Simulation summary

GFN1-xTB (tight binding) run on Ga4PAs2Sb (space group Pmm2) finished: shear modulus (Hill average) = 27.03 GPa, Young's modulus (Hill average) = 70.51 GPa, Poisson's ratio (Hill average) = 0.304, Vickers hardness (empirical estimate) = 4.082 GPa, longitudinal speed of sound in a polycrystal = 4.442 km/s, transverse speed of sound in a polycrystal = 2.357 km/s
PET-MAD-S 1.6 (machine-learned potential) run on luzonite-type Ga0.75In0.25N finished: shear modulus (Hill average) = 92.19 GPa, Young's modulus (Hill average) = 235.2 GPa, elastic constant C11 = 245.8 GPa, elastic constant C12 = 139.2 GPa, elastic constant C44 = 133.1 GPa, Poisson's ratio (Hill average) = 0.276
SevenNet-l3i5 (machine-learned potential) run on AuCuSnBi (space group P3m1) finished: shear modulus (Hill average) = 16.01 GPa, Young's modulus (Hill average) = 44.87 GPa, elastic constant C11 = 92.46 GPa, elastic constant C12 = 66.58 GPa, elastic constant C13 = 65.81 GPa, elastic constant C33 = 101.2 GPa
SevenNet-l3i5 (machine-learned potential) run on yttrium scandium indium nitride (YScInN3) (space group P3m1) finished: shear modulus (Hill average) = 88.59 GPa, Young's modulus (Hill average) = 228.3 GPa, elastic constant C11 = 319.6 GPa, elastic constant C12 = 128.9 GPa, elastic constant C13 = 106.4 GPa, elastic constant C33 = 300.4 GPa
SevenNet-l3i5 (machine-learned potential) run on aluminum scandium lutetium oxide (Al2ScLuO6) (space group P3m1) finished: shear modulus (Hill average) = 47.91 GPa, Young's modulus (Hill average) = 120.7 GPa, elastic constant C11 = 292.4 GPa, elastic constant C12 = 115.5 GPa, elastic constant C13 = 34.04 GPa, elastic constant C33 = 58.52 GPa
EAM (force field) run on intermetallic CuCo2Ni3 (space group C2/m) finished: shear modulus (Hill average) = 75.11 GPa, Young's modulus (Hill average) = 196.7 GPa
SevenNet-l3i5 (machine-learned potential) run on intermetallic Ru2CoSn (space group Pm-3m) finished: shear modulus (Hill average) = 29.68 GPa, Young's modulus (Hill average) = 84.98 GPa, highest zone-centre vibration of the computed cell = 216.6 cm⁻¹, energy relative to the Fm-3m order = 28.47 meV/atom, Poisson's ratio (Hill average) = 0.431, longitudinal speed of sound in a polycrystal = 4.777 km/s
Tersoff (force field) run on wurtzite Si0.5Ge0.5 finished: shear modulus (Hill average) = 56.95 GPa, Young's modulus (Hill average) = 140.1 GPa, energy relative to the Cm structure = 1.35 meV/atom
PET-OMAD-S (machine-learned potential) run on yttrium scandium indium nitride (YSc2InN4) (space group R3m) finished: shear modulus (Hill average) = 112.4 GPa, Young's modulus (Hill average) = 280.1 GPa, elastic constant C11 = 353.0 GPa, elastic constant C12 = 108.2 GPa, elastic constant C13 = 95.32 GPa, elastic constant C33 = 351.0 GPa
MACE-MPA-0 (machine-learned potential) run on Cu2ScGaO4 (space group P312) finished: shear modulus (Hill average) = 47.19 GPa, Young's modulus (Hill average) = 126.5 GPa, highest zone-centre vibration of the computed cell = 702.1 cm⁻¹, energy relative to the P-3m1 order = 6.910 meV/atom
PET-OMAD-S (machine-learned potential) run on lutetium indium nitride (LuInN2) (space group P3m1) finished: shear modulus (Hill average) = 41.31 GPa, Young's modulus (Hill average) = 110.5 GPa, elastic constant C11 = 172.6 GPa, elastic constant C12 = 74.31 GPa, elastic constant C13 = 93.79 GPa, elastic constant C33 = 155.4 GPa
GFN1-xTB (tight binding) run on InP (indium phosphide) finished: shear modulus (Hill average) = 25.97 GPa, Young's modulus (Hill average) = 69.11 GPa, elastic constant C11 = 91.40 GPa, elastic constant C12 = 56.35 GPa, elastic constant C44 = 33.80 GPa, Poisson's ratio (Hill average) = 0.331 [observed: shear modulus = 34.3 GPa (isotropic average of measured elastic constants), Young's modulus = 92 GPa (zincblende, single crystal, 300 K, any direction within (111) plane, derived from measured elastic constants, ultrasound velocity), C11 = 101.1 GPa (298 K), C12 = 57.6 GPa (cubic ZnS structure), C44 = 45.6 GPa (298 K), Poisson's ratio = 0.36]
PET-MAD-S 1.6 (machine-learned potential) run on ordered Si2.5Ge0.5P4 (space group Cc) finished: shear modulus (Hill average) = 36.19 GPa, Young's modulus (Hill average) = 91.12 GPa, Poisson's ratio (Hill average) = 0.259, longitudinal speed of sound in a polycrystal = 6.521 km/s, transverse speed of sound in a polycrystal = 3.720 km/s, elastic Debye temperature = 446.9 K
PET-OMat-S (machine-learned potential) run on TaSiC2 (space group P-4m2) finished: shear modulus (Hill average) = 57.13 GPa, Young's modulus (Hill average) = 155.7 GPa, elastic constant C11 = 310.9 GPa, elastic constant C12 = 83.51 GPa, elastic constant C13 = 152.1 GPa, elastic constant C33 = 311.7 GPa
SevenNet-l3i5 (machine-learned potential) run on Pd (space group Fm-3m) finished: shear modulus (Hill average) = 53.12 GPa, Young's modulus (Hill average) = 144.0 GPa, elastic constant C11 = 203.9 GPa, elastic constant C12 = 147.3 GPa, elastic constant C44 = 80.80 GPa, Poisson's ratio (Hill average) = 0.355 [observed: shear modulus = 43 GPa (polycrystal, 298 K, coarse-grained, ultrasonic), Young's modulus = 124 GPa (298 K), C11 = 234.1 GPa (fcc, 0 K), C12 = 176 GPa (fcc, 298 K), C44 = 71.7 GPa (fcc, 298 K), Poisson's ratio = 0.39 (fcc)]
GFN1-xTB (tight binding) run on Al2PAs (space group Pm) finished: shear modulus (Hill average) = 33.23 GPa, Young's modulus (Hill average) = 85.88 GPa, Poisson's ratio (Hill average) = 0.292, Vickers hardness (empirical estimate) = 5.017 GPa, longitudinal speed of sound in a polycrystal = 6.050 km/s, transverse speed of sound in a polycrystal = 3.278 km/s
MACE-MPA-0 (machine-learned potential) run on TiNbN2 (space group Imma) finished: shear modulus (Hill average) = 120.5 GPa, Young's modulus (Hill average) = 316.6 GPa, Poisson's ratio (Hill average) = 0.314, longitudinal speed of sound in a polycrystal = 8.052 km/s, transverse speed of sound in a polycrystal = 4.194 km/s, elastic Debye temperature = 643.6 K
PET-OMAD-S (machine-learned potential) run on ordered In0.5Al0.5N (space group R3m) finished: shear modulus (Hill average) = 72.88 GPa, Young's modulus (Hill average) = 189.6 GPa, elastic constant C11 = 265.5 GPa, elastic constant C12 = 101.3 GPa, elastic constant C13 = 90.09 GPa, elastic constant C33 = 338.4 GPa
DFT (PBE) run on Ag2CaNI (space group P4/mmm) finished: shear modulus (Hill average) = 22.36 GPa, Young's modulus (Hill average) = 59.72 GPa, elastic constant C11 = 87.60 GPa, elastic constant C12 = 58.69 GPa, elastic constant C13 = 41.75 GPa, elastic constant C33 = 86.81 GPa
PET-MAD-S 1.6+D3(BJ) (machine-learned potential) run on indium scandium nitride (InSc2N3) (space group Immm) finished: shear modulus (Hill average) = 132.3 GPa, Young's modulus (Hill average) = 324.7 GPa
SevenNet-0 (machine-learned potential) run on Cd6S4SeTe (space group P3m1) finished: shear modulus (Hill average) = 13.35 GPa, Young's modulus (Hill average) = 36.50 GPa, elastic constant C11 = 63.79 GPa, elastic constant C12 = 37.96 GPa, elastic constant C13 = 33.86 GPa, elastic constant C33 = 72.95 GPa
PET-OMAD-S (machine-learned potential) run on hafnium tantalum carbide (HfTa2C3) (space group Immm) finished: shear modulus (Hill average) = 162.1 GPa, Young's modulus (Hill average) = 408.2 GPa
MACE-MPA-0 (machine-learned potential) run on ordered SnGe0.5Si0.5O3 (space group R3) finished: shear modulus (Hill average) = 24.68 GPa, Young's modulus (Hill average) = 63.39 GPa, elastic constant C11 = 178.1 GPa, elastic constant C12 = 59.14 GPa, elastic constant C13 = 13.56 GPa, elastic constant C33 = 40.04 GPa
PET-OMat-S (machine-learned potential) run on aluminum gallium antimonide (AlGa2Sb3) (space group Imm2), 8 GPa finished: shear modulus (Hill average) = 29.29 GPa, Young's modulus (Hill average) = 78.40 GPa, Poisson's ratio (Hill average) = 0.339, longitudinal speed of sound in a polycrystal = 4.643 km/s, transverse speed of sound in a polycrystal = 2.294 km/s, elastic Debye temperature = 257.4 K
GFN1-xTB (tight binding) run on Ga3P2As (space group P3m1), on the lattice of In3P2As finished: shear modulus (Hill average) = 25.70 GPa, Young's modulus (Hill average) = 59.06 GPa, elastic constant C11 = 63.53 GPa, elastic constant C12 = 12.32 GPa, elastic constant C13 = 8.37 GPa, elastic constant C33 = 67.19 GPa
MACE-MPA-0 (machine-learned potential) run on alpha-zinc chloride finished: shear modulus (Hill average) = 4.68 GPa, Young's modulus (Hill average) = 11.61 GPa, elastic constant C11 = 13.00 GPa, elastic constant C12 = 0.86 GPa, elastic constant C13 = 7.32 GPa, elastic constant C33 = 14.79 GPa
SevenNet-l3i5 (machine-learned potential) run on NbMoN2 (space group P-6) finished: shear modulus (Hill average) = 68.35 GPa, Young's modulus (Hill average) = 191.4 GPa, elastic constant C11 = 399.8 GPa, elastic constant C12 = 332.6 GPa, elastic constant C13 = 240.6 GPa, elastic constant C33 = 457.1 GPa
WC run on InGaAsBi (space group Pmm2) finished: shear modulus (Hill average) = 20.34 GPa, Young's modulus (Hill average) = 53.38 GPa
MACE-MPA-0 (machine-learned potential) run on Ta2TiVC4 (space group P2/m) finished: shear modulus (Hill average) = 205.9 GPa, Young's modulus (Hill average) = 508.6 GPa
PET-MAD-S 1.6 (machine-learned potential) run on Al2NP (space group P3m1) finished: shear modulus (Hill average) = 67.25 GPa, Young's modulus (Hill average) = 170.6 GPa, elastic constant C11 = 201.2 GPa, elastic constant C12 = 71.01 GPa, elastic constant C13 = 73.93 GPa, elastic constant C33 = 272.6 GPa
DFT-LDA run on SnGe2S3 (space group Cm) finished: shear modulus (Hill average) = 26.95 GPa, Young's modulus (Hill average) = 68.37 GPa, Poisson's ratio (Hill average) = 0.269, longitudinal speed of sound in a polycrystal = 4.191 km/s, transverse speed of sound in a polycrystal = 2.358 km/s, elastic Debye temperature = 285.1 K
MACE-MPA-0 (machine-learned potential) run on ordered Hf0.5Zr0.5NbO4 (space group P2/m) finished: shear modulus (Hill average) = 89.06 GPa, Young's modulus (Hill average) = 240.4 GPa